Simulation summary

- Co3Mo3Ta2 (Amm2, #38), external pressure of 10 GPa: DFT-PBE longest Co bond length in the first coordination shell 3.082 angstrom, relative volume change -4.079 %
- Sn2Ge2SeTe3, two-dimensional crystal, in-plane ε_xx = ε_yy = +0.8%: rev-vdW-DF2 calculated E_gap 0.4 eV
- Sn2CaSrO6 (Imm2, #44): DFT (r2SCAN) volume per atom 13 Å³/atom
- layered perovskite Ti3Ag2La2O10, external pressure of 5 GPa: SCAN calculated minimum vertical band gap 2.251 eV
- Bi2O2Se (I4/mmm): MACE-MPA-0 (machine-learned potential) volume per atom 19 Å³/atom [lab value: volume = 18.49 Å³/atom (diffraction)]
- Pb2GeSi (R3m, #160): MACE-MPA-0 (machine-learned potential) modulus of rigidity (Hill average) 6.86 GPa, modulus of elasticity (Hill average) 19.48 GPa, second-order elastic constant C11 58.90 GPa, second-order elastic constant C12 29.58 GPa, second-order elastic constant C13 31.86 GPa, second-order elastic constant C33 64.70 GPa
- lanthanum niobate (P-4m2, #115): WC heat of formation -2.9 eV/atom
- CSi13 (R3): PET-OMAD-S (machine-learned potential) bulk modulus B 98 GPa